Simulation summary

Compound	Space group	Case	Functional	Remark	Result	experimental value
stibnite Sb2S3	Pnma	nanosheet, 2-layer stack	LDA	-	electron affinity χ 4.40 eV	-
cubic CaF2	Fm-3m	-	LDA	-	a-axis lattice constant 5.325 Å	a = 5.463 Å (cubic, 300 K)
tetragonal HfZrGe2O8	P422	-	r2SCAN	doubtful	directional harmonic mean hole mass ⟨1/mh*⟩⁻¹ 2.095 m0	-
6R-TaS2	R3m	neutral S vacancy defect (site 3 of 4), sulfur-rich, 24 atoms/cell	PET-OMat-S (machine-learned potential)	doubtful: it includes the strain energy of another functional's geometry	E_form 2.83 eV	-
HfTi2Co3Ge2Si	Pm	-	PBE	-	electronic DOS in a window of about ±0.4 eV centered on the Fermi energy 0.724 states/eV per atom	-
SnGeS4	P2/m	sheet, 1 layer	PBE+D3(BJ)	-	directional harmonic mean hole mass ⟨1/mh*⟩⁻¹ 0.485 m0	-
cubic Co3NiSi8	Pm-3m	Ge substitutional on Si, 1 out of 16	PBEsol	-	electronic DOS in a window of about ±0.4 eV centered on the Fermi energy 0.274 states/eV per atom	-
monoclinic Ru4PdNi3Si4	Pm	neutral Ru vacancy defect (site 1 of 4), cell size N_atoms = 24	rev-vdW-DF2	-	electronic DOS in a window of about ±0.4 eV centered on the Fermi energy 0.701 states/eV per atom	-
orthorhombic Ti4TaNbMoAl9	Pmmm	-	LDA	-	average distance between Mo and its 12 nearest neighbours 2.771 Å	-
trigonal TaWS3Se	P3m1	Nb substitutional on Ta, 1 out of 4	PBE+D3(BJ)	-	substitutional energy -0.09 eV	-
(010)-oriented orthorhombic TiNbMo2 surface	Imm2	film thickness 8.8 Å	PBEsol	-	electronic DOS in a window of about ±0.2 eV centered on the Fermi energy 1.093 states/eV per atom	-
(10-10)-oriented wurtzite CdS surface	-	film thickness 14.6 Å	HSE06@PBE	-	calculated VBM–CBM gap 2.20 eV	bulk CdS (hexagonal (wurtzite), P63mc): band gap 2.44 eV (powder, UV-Vis diffuse reflectance)
trigonal AsSbCl3I3	P3	nanosheet, 2-layer stack	r2SCAN+D3(BJ)	-	avg. NN distance rNN 2.501 Å; thickness d from the bottommost to the topmost atom 9.813 Å; mean interlayer distance 6.493 Å	-
trigonal Ga4Se3S	P3m1	-	PBE0@PBE	-	calculated widest gap in the density of states around EF 2.435 eV; calculated energy separation between the highest filled and lowest empty states 2.435 eV	-
orthorhombic Re3Al	Cmcm	C substitutional on Al, 1 out of 6	r2SCAN	-	substitutional energy 2.95 eV	-
monoclinic InGaO3	-	-	MACE-MPA-0+D3(BJ) (machine-learned potential)	-	ΔEf -1.95 eV atom⁻¹	-
(100)-oriented tetragonal FePdNi2 surface	I4/mmm	film thickness 5.4 Å	PBEsol	-	specific surface energy 2.39 J/m²	-
WMo3S8	Imm2	Fe substituting for Mo (site 1 of 2), 1 in 6	r2SCAN+D3(BJ)	-	M_tot per cell 2.001 Bohr magnetons; maximum atom-resolved spin moment 2.290 Bohr magnetons	-
orthorhombic RuCo2NiSi8	Pmmm	-	PBEsol	-	a-axis lattice constant 3.777 Å; b 5.539 Å; unit cell dimension c 7.543 Å; density 5.286 g/cm^3; avg. NN distance rNN 2.314 Å; average distance between Co and its 8 nearest neighbours 2.304 Å	-
gamma-MoC	P-6m2	Mn substitutional on Mo, doped with 12.5% manganese	PBEsol	-	a-axis lattice constant 2.869 Å; unit cell dimension c 2.779 Å; mean distance between the dopant and its 6 nearest neighbours 2.119 Å; change in average atomic volume -2.689 %	-
orthorhombic CrMn2GaN	Pmm2	Ti substitutional on Cr (site 2 of 2), doped with 25% titanium	LDA	-	electronic DOS in a window of about ±0.4 eV centered on the Fermi energy 0.989 states/eV per atom; spin polarisation near the Fermi level 3.68 %; M_tot per cell 6.306 Bohr magnetons; maximum atom-resolved spin moment 0.868 Bohr magnetons	-
orthorhombic SnGe3Si2N8	Imm2	Al substitutional on Si, 1 out of 4	r2SCAN0	doubtful	M_tot per cell 0.500 Bohr magnetons; maximum atom-resolved spin moment 0.120 Bohr magnetons	-
trigonal CoI2	P-3m1	-	rev-vdW-DF2	-	electronic DOS in a window of about ±0.2 eV centered on the Fermi energy 0.838 states/eV per atom; mean Fermi velocity ⟨vF⟩ 2.361 10⁵ m/s; spin polarisation near the Fermi level 97.22 %; maximum atom-resolved spin moment 0.909 Bohr magnetons	-
(11-20)-oriented rhombohedral CeTiS2 surface	R-3m	film thickness 5.6 Å	MACE-MPA-0 (machine-learned potential)	-	specific surface energy 0.73 J/m²	-
(010)-oriented orthorhombic Zn2SSe surface	Pmc21	film thickness 6.7 Å	PBEsol	-	ionisation energy 5.61 eV	-
(100)-oriented tetragonal GaAl2SbAs2 surface	I-4m2	film thickness 8.4 Å	HSE06@PBE	-	ionisation energy 5.22 eV	-
NaBeAs	P63/mmc	(11-20) surface, 3.8 Å film	PBEsol	-	avg. NN distance rNN 2.312 Å; z_max − z_min of the slab's atomic positions 2.416 Å; shortest interatomic distance 2.075 Å	-
Mn3Ir	-	slab model of the (0001) surface, ~8 Å thick, outermost Mn replaced by Al	PBEsol	-	vacuum work function 4.74 eV	-
HfZr4N5	Immm	-	PBEsol	-	electronic DOS in a window of about ±0.2 eV centered on the Fermi energy 0.302 states/eV per atom	-
monoclinic Fe3Pt6Ni2Ag	C2/m	-	PBE	-	density 15.11 g/cm^3; avg. NN distance rNN 2.652 Å; a-axis lattice constant 9.328 Å; b 5.536 Å; unit cell dimension c 6.658 Å; interaxial angle β in the conventional cell 92.42 °	-
orthorhombic Hf3ZrCN3	Amm2	-	PBE+SOC	doubtful: it includes the strain energy of another functional's geometry	ΔEf -1.55 eV atom⁻¹	-
HgZnF4	Cmmm	-	PET-MAD-S 1.6 (machine-learned potential)	-	average volume per atom 14.0 A^3/atom	-